With PBE, we obtain for NaSbSTe (Pmm2) (at 2 GPa) a cell volume per atom of 25.7 A^3/atom.
With SevenNet-0 (machine-learned potential), we obtain for Hf3TiN4 (Pm-3m) (+2% biaxial strain in the (111) plane) a cell volume per atom of 11.4 A^3/atom.
With GFN1-xTB (tight binding), we obtain for Al2PAs (P-4m2) a cell volume per atom of 21.4 A^3/atom.
Calculations on KLiMoCl6 (F-43m) with SevenNet-l3i5 (machine-learned potential) yield a cell volume per atom of 26.1 A^3/atom.
With PET-OMat-S (machine-learned potential), we obtain for Ga4PAs2Sb (Pm) ((100) biaxial strain, ε = -1%) a cell volume per atom of 24.2 A^3/atom.
Calculations on FeCo3Cu3O8 (R-3m) with PBE+U yield a cell volume per atom of 13.0 A^3/atom.
Calculations on Fe4Co3Pt (Cmmm) with PET-OMat-S (machine-learned potential) yield a cell volume per atom of 12.2 A^3/atom.
Calculations on boron phosphide (Fm-3m) with PBEsol yield a cell volume per atom of 9.9 A^3/atom. When BP (F-43m) is measured, the volume is 11.77 Å³/atom (diffraction).
With PET-OMat-S (machine-learned potential), we obtain for HfTi4C2N3 (R3m) ((0001) biaxial strain, ε = -1%) a cell volume per atom of 10.2 A^3/atom.
Calculations on Zr2In3Al3 (P-4m2) (uniaxially strained by +3% along [001]) with PET-OMAD-S (machine-learned potential) yield a cell volume per atom of 19.4 A^3/atom.
Calculations on TaNbCo3Cu3 (P-6m2) ((11-20) biaxial strain, ε = +2.4%) with MACE-MPA-0 (machine-learned potential) yield a cell volume per atom of 12.9 A^3/atom.
With PBEsol, we obtain for ZrTi5 (P-6m2) (uniaxially strained by +2% along [11-20]) a cell volume per atom of 17.8 A^3/atom.
Calculations on LiCu3 (I4/mmm) (-1% biaxial strain in the (110) plane) with PBE yield a cell volume per atom of 12.1 A^3/atom.
Calculations on WMo2VS8 (Pmm2) ((001) biaxial strain, ε = +3%) with GFN1-xTB (tight binding) yield a cell volume per atom of 17.7 A^3/atom.
With PET-MAD-S 1.6 (machine-learned potential), we obtain for YAl2N3 (Cmc21) a cell volume per atom of 12.4 A^3/atom.
With vdW-DF, we obtain for cubic STO (Pm-3m) (uniaxially strained by -1% along [001]) a cell volume per atom of 12.5 A^3/atom. When unstrained SrTiO3 (Pm-3m) is measured, the volume is 11.91 Å³/atom (diffraction).
Calculations on Fe3Co2Ni (P-3m1) ((0001) biaxial strain, ε = +2.25%) with EAM (force field) yield a cell volume per atom of 11.8 A^3/atom.
With r²SCAN, we obtain for Hf3TiAl2C2 (P3m1) a cell volume per atom of 15.9 A^3/atom.
With EAM (force field), we obtain for CoCuAl (Imma) (12 GPa) a cell volume per atom of 12.6 A^3/atom.
Calculations on Mg4SeTe3 (P3m1) with vdW-DF-cx yield a cell volume per atom of 32.2 A^3/atom.
With PET-OMAD-S (machine-learned potential), we obtain for HfWO5 (Pm) a cell volume per atom of 13.6 A^3/atom.
With r²SCAN, we obtain for Pb2HfTiO6 (P4mm) a cell volume per atom of 13.3 A^3/atom.
Calculations on Cd3Mg2S4Se (R3m) with PET-OMat-S (machine-learned potential) yield a cell volume per atom of 25.6 A^3/atom.
Calculations on Ba3ZrNb2O9 (P4/mmm) with r²SCAN yield a cell volume per atom of 14.1 A^3/atom.
Calculations on CuPt-ordered Ga2AsSb (R3m) with PBEsol yield a cell volume per atom of 25.8 A^3/atom.
With PBEsol, we obtain for Ge5S2Se3 (C2/m) a cell volume per atom of 20.5 A^3/atom.
With PBE, we obtain for In4Sb3P (P-43m) a cell volume per atom of 33.7 A^3/atom.
With MACE-MPA-0 (machine-learned potential), we obtain for SnSi4C3Ge2 (I-4m2) (remark: doubtful: it relaxed to a cell whose proportions differ from the given one's by over 8%) a cell volume per atom of 15.4 A^3/atom.
With PBEsol, we obtain for Si6GeSn5 (P3m1) ((0001) biaxial strain, ε = -3%) a cell volume per atom of 25.5 A^3/atom.
With PBEsol, we obtain for LuYOsCu (F-43m) a cell volume per atom of 18.7 A^3/atom.
With r²SCAN, we obtain for SnSi3C4 (P-43m) a cell volume per atom of 11.6 A^3/atom.
With PET-OMat-S (machine-learned potential), we obtain for RuRhCo2 (P3m1) (-0.75% biaxial strain in the (0001) plane) a cell volume per atom of 12.5 A^3/atom.